{"formula": "BiCrMoO6", "sg": "P42nm", "xc": "PBE+U", "V/N [Å³/atom]": 13}
{"formula": "C1 N3 Ti4", "sg": "Pm3̄m, no. 221", "case": "uniaxial [110] strain of +1%", "xc": "GFN1-xTB (tight binding)", "V/N [Å³/atom]": 9}
{"formula": "ordered Mg₀.₆₂₅Zn₀.₃₇₅Se", "sg": "R3m, no. 160", "xc": "GGA-PBE", "V/N [Å³/atom]": 21}
{"formula": "Ge1 O12 Si4 Sn1", "sg": "C2, no. 5", "case": "-1% (001) biaxial strain", "xc": "GGA-PBE", "V/N [Å³/atom]": 14}
{"formula": "2H-copper aluminum dioxide", "sg": "P6₃/mmc, no. 194", "case": "at p = 8 GPa", "xc": "PET-OMAD-S (machine-learned potential)", "V/N [Å³/atom]": 10, "measured": "CuAlO2 (P63/mmc) at ambient pressure: volume = 9.99 Å³/atom (diffraction)"}
{"formula": "ZrNbN2", "sg": "I41/amd", "case": "+2% biaxial strain in the (001) plane", "xc": "LDA", "V/N [Å³/atom]": 11}
{"formula": "Al6 As1 Sb5", "sg": "Pm, no. 6", "xc": "PET-OMAD-S (machine-learned potential)", "V/N [Å³/atom]": 28}
{"formula": "ordered InP₀.₅As₀.₅", "sg": "P3m1, no. 156", "xc": "GFN1-xTB (tight binding)", "V/N [Å³/atom]": 27}
{"formula": "Ge1 Si1 Ti1", "sg": "F222, no. 22", "xc": "PET-OMat-S (machine-learned potential)", "V/N [Å³/atom]": 15}
{"formula": "Cu2 Mg1 S4 Si1", "sg": "P3̄m1, no. 164", "xc": "GGA-PBE", "V/N [Å³/atom]": 19, "measured": "Cu2 Mg1 S4 Si1 (Pmn21): volume = 18.83 Å³/atom (293 K, diffraction)"}
{"formula": "MoAsI", "sg": "Pnma", "case": "at 6 GPa", "xc": "LDA", "V/N [Å³/atom]": 20}
{"formula": "Cr1 N2 Nb1", "sg": "P4/mmm, no. 123", "case": "FM spin arrangement", "xc": "LDA", "V/N [Å³/atom]": 9}